Ag2SeS [Cm]; r²SCAN-L; average volume per atom 21.0 A^3/atom
cubic MnV$_4$W [F-43m]; MACE-MPA-0 (machine-learned potential) (remark: without LO-TO splitting); highest optical phonon frequency at Γ 216 cm^-1
Ti3V3C2N4 [P3m1]; HSE; DOS within ~0.4 eV of E$_F$ 0.317 states/eV per atom
rhombohedral Rb$_3$BiF$_6$ [R3]; LDA (remark: doubtful); hole eff. mass (directional harmonic avg.) 3.730 m0
tetragonal NiAu$_2$ [I4/mmm]; RPA@r²SCAN; ΔE$_f$ 0.06 eV per atom
orthorhombic BeHg$_2$S$_3$ [Imm2]; HISS; theoretical minimum vertical band gap 1.910 eV
orthorhombic Na$_2$AgBi [Cmcm]; r²SCAN; min. optical phonon freq. at Γ (imag. as negative) 42.14 cm^-1; isotropic average of the lattice thermal conductivity tensor at 300 K 1.066 W/m·K; lattice thermal conductivity (κ$_{xx}$ + κ$_{yy}$ + κ$_{zz}$)/3 at 300 K with one isotope per element 1.067 W/m·K
cubic Cd$_3$PbS$_4$ [Pm-3m]; HSE; ΔE$_f$ -0.57 eV per atom
cubic TaNb$_6$Pd [Pm-3]; GGA-PBEsol (remark: doubtful); resistivity ρ at 300 K 146.0 micro-ohm cm
rhombohedral Y$_2$GeSe [R-3m]; TPSS; DOS within ~0.4 eV of E$_F$ 0.258 states/eV per atom
monoclinic SrSF [C2/m]; AFQMC; cohesive energy E$_c$ 4.769 eV per atom
Ga5AlAs6 [C222]; GGA-PBEsol; min. optical phonon freq. at Γ (imag. as negative) 71.36 cm^-1
rhombohedral GaAlN$_2$ [R-3m], external pressure of 4 GPa; PBEsol on HSE06 bands+SOC; one-third of the trace of the electron mobility tensor at 300 K 594.0 cm² V⁻¹ s⁻¹; electron mobility (⊥ c, 300 K) 564.8 cm² V⁻¹ s⁻¹; μ$_n$ (∥ c, T = 300 K) 652.5 cm² V⁻¹ s⁻¹; directionally averaged hole mobility at 300 K 44.03 cm² V⁻¹ s⁻¹; in-plane (ab) hole mobility at 300 K 42.95 cm² V⁻¹ s⁻¹; 300 K hole mobility along the crystallographic c axis 46.18 cm² V⁻¹ s⁻¹; vs experiment: Al0.5Ga0.5N (alloy, P63mc): electron mobility = 74 cm²/(V s) (film, 4.4e+18 carriers per cm³, n-type, Si-In co-doped), electron mobility = 33.6 cm²/(V s) (film, doped, 1.4e+18 carriers per cm³, 295 K, Hall mobility, van der Pauw Hall effect); Al0.5Ga0.5N (alloy, wurtzite, P63mc): hole mobility = 2.7 cm²/(V s) (film, 2.2e+17 carriers per cm³, p-type, Mg-doped, on AlN/sapphire template)
tetragonal KAuSi$_2$ [P4/mmm]; optPBE-vdW; ΔE$_f$ 0.36 eV per atom
SnPtS2TeSe [C2/m], +2.4% uniaxial strain along [010], other dimensions held; HSE06+D3(BJ); theoretical energy gap 0.98 eV
tetragonal In$_2$GaAl$_2$N$_5$ [I-4m2]; r²SCAN; low-frequency dielectric constant 10.4
tetragonal MoNiAl$_2$ [P4mm]; GGA-PBEsol; ΔE$_f$ -0.17 eV per atom
trigonal Sc$_2$MnIr$_2$Sn [P-3m1]; r²SCAN; magnetic moment 0.70 μB per atom
tetragonal Sr$_2$SSe [P4/mmm]; r²SCAN; ΔE$_f$ -2.41 eV per atom
orthorhombic MgZnGeO$_4$ [Imma]; HSE; theoretical energy gap 4.21 eV
tetragonal RhPtIrAl$_3$ [P4mm]; LDA; DOS within ~0.2 eV of E$_F$ 0.224 states/eV per atom
Ga3AlN4 [R3m], -1.6% uniaxial strain along [11-20]; GGA-PBEsol; min. optical phonon freq. at Γ (imag. as negative) 100.9 cm^-1
tetragonal LiAgGa$_2$Te$_4$ [I-4]; PBE0; theoretical energy gap 2.49 eV
rhombohedral Ba$_3$Sb$_2$O$_8$ [R-3m], (0001) biaxial strain, ε$_∥$ = +2.4%, ε$_⊥$ = 0; r²SCAN; strain-induced change in total energy 8.382 meV per atom; direction-averaged in-plane stress σ$_{ip}$ (positive for tension) 3.011 GPa